Calculated properties

1. NbSiSe (P4/nmm), 2D slab, 3L: r2SCAN+D3(BJ) work function φ 4.6 eV
2. ordered Mg0.5Zn0.5O (P-421m), neutral O vacancy (next to 1 Mg and 3 Zn), 32-atom supercell, elemental reference states: HSE06 defect formation enthalpy ΔHf 4.5 eV
3. YbCu2Si2, film, in (100) orientation,, approximately 8 Å thick, with Ag on the outermost Cu sites: PBEsol (remark: doubtful) average DOS within approximately ±0.2 eV of the Fermi level 1.203 states/eV per atom
4. Pd7Cu (Fm-3m), Fe substituting for Cu, site fraction 1/4: HSE06 (remark: doubtful) average DOS within approximately ±0.4 eV of the Fermi level 0.544 states/eV per atom, net spin magnetization integrated over the cell 15.32 Bohr magnetons
5. U2TlSe6 (Immm): LDA net magnetic moment μ 0.4 μB/atom
6. V6Ge2P (P31m), neutral vanadium vacancy (13-fold site), supercell of 27 atoms: r²SCAN mean radial displacement of the defect's first coordination shell (positive outward) -0.028 Å, maximum host-atom displacement 0.095 Å
7. SrAgZn2In (Imm2): r²SCAN volume per atom 23 A^3/atom
8. TaAlSi (P3212), (0001) surface, 6.7 Å film: WC average DOS within approximately ±0.2 eV of the Fermi level 0.696 states/eV per atom
9. CaSnN2 (I-42d), C substituting for N, site fraction 1/16: r²SCAN net spin magnetization integrated over the cell 1 Bohr magnetons, max. atomic spin moment ms 0.557 Bohr magnetons
10. La3Rh2Pt7 (C2/m): HSE12 average DOS within approximately ±0.4 eV of the Fermi level 0.458 states/eV per atom
11. Zr2TiSe3Te3 (Cm), 2D slab, 1 layer thick: r2SCAN+D3(BJ) avg. NN distance rNN 2.691 Å, thickness between the outermost atoms 3.643 Å, a 3.815 Å, lattice constant b 19.87 Å
12. double perovskite Sr2CaMoO6, Mg substituting for Ca, site fraction 1/4: HSE06 calculated maximum bandgap in the neighbourhood of the Fermi energy 3.773 eV, calculated E_gap (HOMO-LUMO) 3.773 eV [experiment: undoped Sr2CaMoO6 (P21/c): band gap 2.7 eV (powder, diffuse reflectance)]
13. La3Al2Ga2 (Immm): HSE06 volume per atom 27 A^3/atom
14. NiAs-type magnesium telluride (P63/mmc): HISS volume per atom 26 A^3/atom [experiment: MgTe (P63mc): volume 32.42 Å³/atom (diffraction)]
15. BaMgS2 (Pnma), (100) surface, 14.3 Å film: HISS+SOC conduction band minimum below the vacuum level 3.6 eV
16. (001) ullmannite-type IrBiSe surface, 12.6 Å slab: HSE12s+SOC conduction band minimum below the vacuum level 4.2 eV